Computed values

crystal	symmetry	method	result	expt.
Cu4O3	I41/amd	r2SCAN	net magnetization 0.00 Bohr magnetons per atom	-
CaBe$_2$N$_2$	P$\bar{3}$m1	r2SCAN	heat of formation -1.18 eV atom⁻¹	-
KRu$_3$O$_6$	P$\bar{1}$	r²SCAN+rVV10	Fermi-level density of states 0.115 per eV per atom	-
Ag$_3$SbTe$_3$	R3c	r²SCAN+rVV10	heat of formation -0.05 eV atom⁻¹	-
Li2RhF7	C2/c	r2SCAN	heat of formation -2.22 eV atom⁻¹	-
B$_2$Se$_2$S	Cmcm	HSE06+D3	heat of formation -0.14 eV atom⁻¹	-
LiBC$_3$	Pmm2	r2SCAN	heat of formation -0.19 eV atom⁻¹	-
AlPS$_4$	P222	r2SCAN	volume 27.4 Å^3/atom	volume 23.99 Å³/atom (diffraction)